DFT results

r²SCAN+D4 run on SCl5PO (P-1) finished: calculated smallest direct band-gap energy E_g,dir = 2.25 eV
DFT-r2SCAN run on GaSeBr (P21/c) finished: electronic contribution to the dielectric constant from r2SCAN = 4.82
r²SCAN+U run on Ni2Fe2Tc2O9 (P-3c1) finished: net magnetic moment μ = 0.00 μB/atom
DFT-r2SCAN run on Hf2CoAl3 (R-3m) finished: average volume per atom = 16.2 A^3/atom
DFT-r2SCAN run on cubic YOF (F-43m) finished: shear modulus of elasticity = 74 GPa, Young's modulus = 192 GPa
r²SCAN+rVV10 run on PoTe (P3221) finished: average volume per atom = 35.8 A^3/atom
r²SCAN+rVV10 run on Ba3FeTe5 (P-62m) finished: average volume per atom = 33.1 A^3/atom
r²SCAN+D4 run on S2F4O (P1) finished: calculated band gap = 3.04 eV
r²SCAN+rVV10 run on SnMnCs2Te4 (Fddd) finished: ρ = 4.81 g/cc, E_compound − E_competing phases = 4 meV/atom, E_coh per atom = 3.14 eV atom⁻¹
DFT-HSE06 run on TlInP2S6 (P-31c) finished: calculated band gap = 1.72 eV
r²SCAN+U+rVV10 run on Fe2Tl3Cl9 (P63/mmc) finished: average volume per atom = 25.1 A^3/atom
DFT-PBE run on CoCrScB6 (Pmma) finished: calculated band gap = 0.00 eV
DFT-r2SCAN run on Ni3V2Ta4Si3 (Amm2) (remark: the magnetic order is undecided) finished: max. atomic moment = 0.21 μB, saturation magnetization = 0.07 T, Fermi-level spin polarization magnitude = 5 %, energetic preference for ferromagnetism over the lowest-lying alternative ordering = 0.0 meV per magnetic atom
DFT-PBE run on CrTlRb2Se3 (Ama2) finished: ρ = 4.39 g/cc, E_compound − E_competing phases = 21 meV/atom, E_coh per atom = 2.96 eV atom⁻¹
DFT-r2SCAN run on SnAuRb2 (C2/c), without spin polarization finished: average volume per atom = 40.1 A^3/atom
DFT-HSE06 run on SnOHBr (C2/m) finished: calculated band gap = 2.81 eV
DFT-r2SCAN run on CdAu3 (I4/mmm) finished: net magnetic moment μ = 0.00 μB/atom
DFT-r2SCAN run on Ni12Co8Hf3B6 (Fm-3m) finished: average volume per atom = 10.2 A^3/atom
DFT-r2SCAN run on NaCuMnSe2 (P4/nmm) finished: net magnetic moment μ = 0.00 μB/atom
DFT-PBE run on B20 CoSi (P213) finished: formation energy per atom = -0.60 eV atom⁻¹ [experimental value: formation enthalpy -100 kJ/mol (298 K)]
r²SCAN+rVV10 run on InSr2RbBr6 (P21/m) finished: ρ = 4.02 g/cc, E_compound − E_competing phases = 41 meV/atom, E_coh per atom = 3.61 eV atom⁻¹
DFT-PBE run on V4Al2O13 (C2) finished: average volume per atom = 29.2 A^3/atom
DFT-PBE run on Al3LiCs2F12 (R-3m) finished: average volume per atom = 14.4 A^3/atom [experimental value: volume 13.71 Å³/atom (diffraction)]
DFT-PBE run on TaThN3 (Pm-3m) finished: formation energy per atom = -1.22 eV atom⁻¹
DFT-r2SCAN run on KPbVO4 (P21), no spin finished: shear modulus of elasticity = 11 GPa, Young's modulus = 30 GPa
DFT-r2SCAN run on CdPd2Sr2 (Immm) finished: ρ = 6.54 g/cc, E_compound − E_competing phases = -12 meV/atom, E_coh per atom = 3.18 eV atom⁻¹, total density of states (TDOS) at E_F = 0.45 per eV per atom
DFT-r2SCAN run on YHf4TaGa4 (P4/m) finished: ρ = 10.75 g/cc, E_compound − E_competing phases = 116 meV/atom, E_coh per atom = 5.33 eV atom⁻¹, total density of states (TDOS) at E_F = 0.70 per eV per atom
DFT-PBE run on Sr2CrO3 (Immm) finished: net magnetic moment μ = 0.00 μB/atom
DFT-r2SCAN run on ordered Zr0.5Ti0.5Re (Fm-3m) finished: average volume per atom = 16.4 A^3/atom
r²SCAN+rVV10 run on Mg3IBr5 (P31m) finished: net magnetic moment μ = 0.00 μB/atom
DFT-HSE06 run on MnCdS2 (R3m) finished: max. atomic moment = 4.33 μB, saturation magnetization = 0.00 T, energetic preference for ferromagnetism over the lowest-lying alternative ordering = -50 meV per magnetic atom
DFT-PBE run on C14 Laves phase Re2Sc finished: shear modulus of elasticity = 74.1 GPa, Young's modulus = 200 GPa